{"compound": "Ge₂H₄O₂SSe", "space_group": "Pc", "method": "HSE06+D3", "average volume per atom [Å³ per atom]": 14.9}
{"compound": "V₃Pt", "space_group": "Pm-3m", "method": "HSE06", "calculated band gap Eg [eV]": 0.00, "measured": "V3Pt (Pm-3n): band gap = 0 eV (a metal, no gap)"}
{"compound": "Co₆Sn₅Al", "space_group": "Cmmm", "system": "(010) plane strained biaxially by +1.2%", "method": "r2SCAN", "magnetic moment per atom [μ_B/atom]": 0.44}
{"compound": "RaIrPtSe₆", "space_group": "P312", "method": "PBEsol", "heat of formation [eV atom⁻¹]": -0.43}
{"compound": "B₂SbAs", "space_group": "Cm", "system": "Cm site ordering, fraction of unlike pairs = 56%", "method": "HSE06", "heat of formation [eV atom⁻¹]": 0.15}
{"compound": "CuAl2-type FeSn₂", "system": "(001) plane strained biaxially by -1.6%", "method": "WC", "N(E) within ~0.2 eV of EF [states/eV per atom]": 0.527, "degree of spin polarisation around EF [%]": -28.10, "highest spin magnetic moment among all atomic sites [Bohr magnetons]": 1.550, "energy relative to the unstrained structure [meV per atom]": 6.293, "half-trace of the in-plane stress tensor (compression negative) [GPa]": -3.545, "measured": "unstrained FeSn2 (C16 (CuAl2 type), I4/mcm): ordered moment = 1.64 μB (for Fe, 5 K)"}
{"compound": "In₃Al₂GaN₅P", "space_group": "Cm", "method": "r2SCAN", "average volume per atom [Å³ per atom]": 14.5}
{"compound": "Ni₅Si", "space_group": "Cmmm", "system": "(001) plane strained biaxially by +0.8%", "method": "PET-OMat-S (machine-learned potential)", "energy relative to the unstrained structure [meV per atom]": 0.956, "half-trace of the in-plane stress tensor (compression negative) [GPa]": 1.745}
{"compound": "ordered In₀.₇₅Ga₀.₂₅Se", "space_group": "P3m1", "system": "-0.8% uniaxial strain parallel to [11-20]", "method": "rev-vdW-DF2", "average volume per atom [Å³ per atom]": 28.5}
{"compound": "MgPb₄S₃Se₂", "space_group": "R3m", "method": "r2SCAN", "heat of formation [eV atom⁻¹]": -0.70}
{"compound": "Sn₃Ge₂Si₇", "space_group": "Cm", "method": "r2SCAN", "heat of formation [eV atom⁻¹]": 0.11}
{"compound": "AtIBr₂", "space_group": "Cmc2₁", "system": "at p = 2 GPa", "method": "SOGGA11-X", "calculated band gap Eg [eV]": 2.43}
{"compound": "LiZn₂AlSe₄", "space_group": "I-4", "method": "sX-LDA", "average volume per atom [Å³ per atom]": 22.0}
{"compound": "WMo", "space_group": "Fd-3m", "method": "PBEsol+SOC", "N(E) within ~0.2 eV of EF [states/eV per atom]": 0.543}
{"compound": "Mg₂Be₂ZnTe₅", "space_group": "R3m", "system": "at p = 1 GPa", "method": "r2SCAN", "relative volume change [%]": -1.639}
{"compound": "GaN", "space_group": "Fmm2", "method": "AFQMC", "cohesive energy [eV atom⁻¹]": 4.177, "measured": "GaN (P63mc): cohesive energy = 4.48 eV per atom (printed per chemical bond, four bonds per atom pair)"}
{"compound": "MnIr₂Ge", "space_group": "Fm-3m", "system": "lattice fixed to that of ZnIr₂Ge", "method": "r2SCAN", "N(E) within ~0.2 eV of EF [states/eV per atom]": 0.297, "avg. Fermi velocity vF [10⁵ m/s]": 5.222, "degree of spin polarisation around EF [%]": 96.46, "highest spin magnetic moment among all atomic sites [Bohr magnetons]": 3.726}
{"compound": "Mg₂PN₃", "space_group": "Cmc2₁", "system": "+0.75% uniaxial strain parallel to [001]", "method": "r2SCAN", "calculated lowest direct bandgap [eV]": 5.066}
{"compound": "LaCoO₃", "space_group": "Imma", "system": "at p = 3 GPa", "method": "PET-OMat-S (machine-learned potential)", "average volume per atom [Å³ per atom]": 11.2, "measured": "LaCoO3 (Pm-3m) at ambient pressure: volume = 11.15 Å³/atom (diffraction)"}
{"compound": "VMoNi₁₂In₂", "space_group": "I4/mmm", "method": "PET-OMat-S (machine-learned potential)", "heat of formation [eV atom⁻¹]": -0.13}
{"compound": "In2Pd6B", "space_group": "Fm-3m", "method": "rVV10", "remark": "doubtful: it includes the strain energy of another functional's geometry", "heat of formation [eV atom⁻¹]": -0.41}
{"compound": "Li₂CdSiSe₂Te₂", "space_group": "Fmm2", "method": "SG4", "calculated band gap Eg [eV]": 0.94}
{"compound": "CsY₂TlSe₄", "space_group": "P-6m2", "method": "WC", "average volume per atom [Å³ per atom]": 29.4}
{"compound": "Al2Se5", "space_group": "C2/m", "system": "at 1.5 GPa", "method": "M05-2X", "calculated lowest direct bandgap [eV]": 4.418}